Calculated properties

ordered Ga$_{0.75}$Al$_{0.25}$As [Pmm2] by r2SCAN+D3(BJ) (remark: doubtful: it includes the strain energy of another functional's geometry) → E$_{form}$ -0.5 eV/atom
AgZnInS3 [Cm] by MS2 (remark: doubtful: it includes the strain energy of another functional's geometry) → E$_{form}$ -0.5 eV/atom
OsNaKO$_4$ [I$\bar{4}$] by r2SCAN → E$_{form}$ -1.5 eV/atom
AuKSeS [Pmc2$_1$] by SevenNet-0 (machine-learned potential) → E$_{form}$ -0.6 eV/atom
V$_3$HfC$_4$ [Pmm2] by PBEsol → E$_{form}$ 0.0 eV/atom
NbMo$_3$N$_4$ [I4/mmm] by r2SCAN → E$_{form}$ -0.4 eV/atom
ErSF [P4/nmm] by r2SCAN (remark: not the ground state) → E$_{form}$ -3.1 eV/atom
ZnCr$_2$B [P6$_3$/mmc] by r2SCAN → E$_{form}$ 0.2 eV/atom
BiHg$_2$Ba$_4$AsSb$_2$ [Pm] by r2SCAN → E$_{form}$ -1.0 eV/atom
In$_2$AuAg$_3$La$_2$Mg$_2$ [C2] by r2SCAN → E$_{form}$ -0.4 eV/atom
BaSrGa4O8 [P-31m] by rMS-RPBEl → E$_{form}$ -2.1 eV/atom
NiAs-type SnIr by PBEsol → E$_{form}$ -0.2 eV/atom
MgScZr2N [P4/mmm] by r2SCAN+SOC → E$_{form}$ -0.9 eV/atom
AlGa$_5$N$_4$As$_2$ [P3m1] by r2SCAN → E$_{form}$ -0.1 eV/atom
MoVSiGe [Pmm2] by HSE06 (remark: doubtful: it relaxed to a cell whose proportions differ from the given one's by over 8%) → E$_{form}$ -0.2 eV/atom
CuCa$_2$S$_3$ [Immm] by HSE06 → E$_{form}$ -1.5 eV/atom
RuLa$_2$NaO$_6$ [C2/m] by LDA (remark: not the ground state; doubtful: it includes the strain energy of another functional's geometry) → E$_{form}$ -2.7 eV/atom
ScZr2Ga6 [P6/mmm] by r2SCAN → E$_{form}$ -0.6 eV/atom
Hf$_3$C$_2$O [P$\bar{3}$m1] by LDA → E$_{form}$ -1.7 eV/atom
CoSc$_2$ [I4/mcm] by r2SCAN → E$_{form}$ -0.2 eV/atom; vs expt.: formation enthalpy -80.2 kJ/mol (give or take 0.02, by direct synthesis calorimetry)
AlTiSi [P3$_2$12] by HSE06 (remark: doubtful: it includes the strain energy of another functional's geometry) → E$_{form}$ -0.4 eV/atom
RhAu$_7$ [Fm$\bar{3}$m] by HSE06 (remark: doubtful: it includes the strain energy of another functional's geometry) → E$_{form}$ 0.1 eV/atom
ScGeSbS$_4$ [R3m] by optB86b-vdW (remark: doubtful: it includes the strain energy of another functional's geometry) → E$_{form}$ -0.9 eV/atom
Ru2Co3Ag [P4/mmm] by HSE06 (remark: doubtful: it relaxed to a cell whose proportions differ from the given one's by over 8%) → E$_{form}$ 0.1 eV/atom
AsSeBr [R3m] by LDA → E$_{form}$ -0.4 eV/atom
Ta5Nb3Pt2 [Amm2] by r2SCAN+D3(BJ) → E$_{form}$ -0.2 eV/atom
CdAg$_2$GeSeSTe$_2$ [Cm] by rev-vdW-DF2 → E$_{form}$ -0.2 eV/atom
Ge$_3$Se$_5$O [P1] by SCAN (remark: doubtful: it includes the strain energy of another functional's geometry) → E$_{form}$ -0.4 eV/atom
Ga$_5$AlCo$_4$Pt$_2$ [I4/mmm] by optB86b-vdW (remark: doubtful: it includes the strain energy of another functional's geometry) → E$_{form}$ -0.4 eV/atom
AlNiRuSc [F$\bar{4}$3m] by r2SCAN+rVV10 → E$_{form}$ -0.7 eV/atom
AlInMgO$_4$ [R3m] by MACE-MPA-0 (machine-learned potential) → E$_{form}$ -2.5 eV/atom
Cu$_2$Ca$_2$SbAs [P$\bar{6}$m2] by PET-OMAD-S (machine-learned potential) → E$_{form}$ -0.7 eV/atom